Calculated properties

Crystal, Space group, System, Functional, Remark, Result, experiment
L21 Fe₂MnSi, -, +2% strain applied along the [111] axis, DFT-PBEsol, -, computed VBM–CBM gap 0.00 eV, -
BiAuK₂, No. 216, -, PET-MAD-S 1.6 (machine-learned potential), -, lowest zone-centre optic mode frequency (negative when imaginary) -31.95 cm⁻¹, -
Al₂CS, No. 160, -, DFT-PBEsol, -, me* 0.32 mₑ, -
PVO4, Cmmm, -, HSE03, -, largest atomic spin magnetic moment 1.390 Bohr magnetons, "PVO4 (Cmcm): ordered moment = 0.8 μB (for V, 2 K, neutron powder diffraction)"
WCrGe2Si2, Amm2, +3% biaxial strain in the (001) plane, DFT-PBEsol, -, computed VBM–CBM gap 0.00 eV, -
LuAgNb4O12, P-1, on the lattice of LuAgV4O12, DFT-r2SCAN, -, computed VBM–CBM gap 2.17 eV, -
PtSSe, No. 156, "P3m1 ordered phase, 12% dissimilar pairs", HSE06@PBE, "doubtful: the step to a band edge, which was taken from another method's bands, may not hold here", computed VBM–CBM gap 0.43 eV, -
vanadium disulfide (VS₂), No. 205, -, revPBE, doubtful, DOS near EF (about ±0.4 eV) 0.927 states/eV per atom; spin polarisation near the Fermi level 47.64 %, -